Computed values

Within DFT-r2SCAN, a neutral silicon-on-carbon antisite (SiC) (site 3 of 3) in SiC [C2, monoclinic] (30-atom cell) is found to have a density of states N(E) averaged over approximately E<sub>F</sub> ± 0.4 eV of 0.151 states/eV per atom.
Within DFT-PBE, Y substituting for Ta in TaMoS4 [P-6m2] (1 in 4) is found to have a density of states N(E) averaged over approximately E<sub>F</sub> ± 0.4 eV of 0.251 states/eV per atom.
Within DFT-PBE, a neutral carbon vacancy (VC) (next to 5 Hf and 1 Zr) in Hf<sub>3</sub>Zr<sub>2</sub>C<sub>2</sub>N<sub>3</sub> [Cm, monoclinic] (30-atom cell) is found to have a density of states N(E) averaged over approximately E<sub>F</sub> ± 0.4 eV of 0.258 states/eV per atom.
Within r²SCAN+D3(BJ), Al<sub>5</sub>PAs<sub>3</sub>Sb [Cm, monoclinic] is found to have a hole conductivity effective mass (directional harmonic mean) of 0.345 mₑ.
Within PBE+D3(BJ), Zn<sub>2</sub>SiGeN<sub>4</sub> [Pc, monoclinic] (remark: doubtful: it includes the strain energy of another functional's geometry) is found to have a mixing enthalpy with respect to Pna21 ZnGeN<sub>2</sub> and Pna21 ZnSiN<sub>2</sub> of 2.604 meV/atom.
the (10-10) TaSiC<sub>2</sub> surface [P6<sub>3</sub>mc, hexagonal] (13.9 Å film) was studied in DFT-PBE, where its work function φ equals 4.03 eV.
A bromine dopant on a sulfur site (BrS) in 2H-MoSSe (1 in 8) was studied in PBE+D3(BJ) (remark: doubtful), where its net spin magnetization integrated over the cell equals 0.107 μ_B and its maximum atom-resolved spin moment equals 0.029 μ_B.
As measured, MgSiN2 (Pna21) has a smallest direct gap of 6.35 eV (film, optical transmittance). The (100) surface of orthorhombic MgSiN2 [Pna21] (5.3 Å film) was studied in DFT-PBEsol, where its calculated E<sub>g</sub>^dir equals 2.419 eV.
Within DFT-PBE, Mo substituting for Zr in HfZr [P-6m2] (1 in 18) is found to have an energy of substitution of 1.06 eV.
The (010) surface of Sc2In2AlN5 [Imm2] (6.8 Å film) was studied in DFT-PBEsol, where its E<sub>vac</sub> − E<sub>VBM</sub> equals 4.20 eV.
LaGdPt<sub>2</sub>Bi<sub>2</sub> intermetallic [P-4m2, tetragonal] was studied in DFT-PBE, where its calculated band-gap energy equals 0.00 eV.
A thin (100)-oriented layer of lanthanum iron silicide (LaFeSi) (about 8 Å thick (on the ordered crystal's own axes), with Li for the outermost La) was studied in DFT-PBEsol, where its density of states N(E) averaged over approximately E<sub>F</sub> ± 0.2 eV equals 0.805 states/eV per atom, its spin polarisation of the electronic states near the Fermi level equals -35.01 % and its maximum atom-resolved spin moment equals 1.589 μ_B.
indium aluminum gallium phosphide (In<sub>4</sub>AlGa<sub>3</sub>P<sub>8</sub>) [P3m1, trigonal] was studied in MACE-MPA-0 (machine-learned potential), where its bulk modulus equals 73 GPa.
When TiO2 (rutile, P42/mnm) is measured, the mean surface energy is 2.2 J/m² (surface enthalpy). Within DFT (LDA), the (110) surface of rutile TiO2 [P42/mnm] (13.0 Å film) (remark: doubtful: it includes the strain energy of another functional's geometry) is found to have a surface formation energy of 0.78 J m-2.
Within DFT-PBEsol, a (010)-oriented surface of calcium magnesium silicide (CaMgSi) [Pnma, orthorhombic] (6.6 Å film) is found to have an average nearest-neighbour interatomic distance of 2.764 Å, a z<sub>max</sub> − z<sub>min</sub> of the slab's atomic positions of 4.878 Å and a shortest interatomic distance of 2.624 Å.
Within DFT-PBEsol, a (11-20) film of BiSb (about 9 Å thick, with As for the outermost Sb) is found to have a calculated E<sub>g</sub>^dir of 0.248 eV.